PBE+D3(BJ) run on TaMoS₄ (#164), +0.8% biaxial strain in the (10-10) plane finished: volume = 18.3 Å³ per atom
LDA run on Cd₃MnAs₂I₂ (#156), spins ferromagnetic finished: volume = 30.2 Å³ per atom
PBE run on BeZn₂ (#38), +0.5% biaxial strain in the (100) plane finished: volume = 12.7 Å³ per atom
rigid-ion Morse (force field) run on Mg4SnSiO8 (F-43m) finished: volume = 10.8 Å³ per atom
PBEsol run on ZrMo3N4 (P-3m1) finished: volume = 10.3 Å³ per atom
vdW-DF-cx run on KSrHfBiO₆ (#216) finished: volume = 14.4 Å³ per atom
PBEsol run on Li₆CTe (#187) finished: volume = 15.0 Å³ per atom
PBEsol run on CoAl (#166), spins ferromagnetic finished: volume = 11.9 Å³ per atom
RPBE run on Ruddlesden-Popper Sr₂ZrO₄ (#139), +0.8% biaxial strain in the (001) plane finished: volume = 16.4 Å³ per atom
PBEsol run on WReO₆ (#123), at 6 GPa finished: volume = 13.2 Å³ per atom
SevenNet-l3i5+D3(BJ) (machine-learned potential) run on Sc₂O₃ (#160) finished: volume = 12.3 Å³ per atom [measured: Sc2O3 (Ia-3): volume = 11.89 Å³/atom (296 K, diffraction)]
PBE run on Mn₆RuPtN₂ (#123), +2% biaxial strain in the (110) plane (remark: doubtful) finished: volume = 12.0 Å³ per atom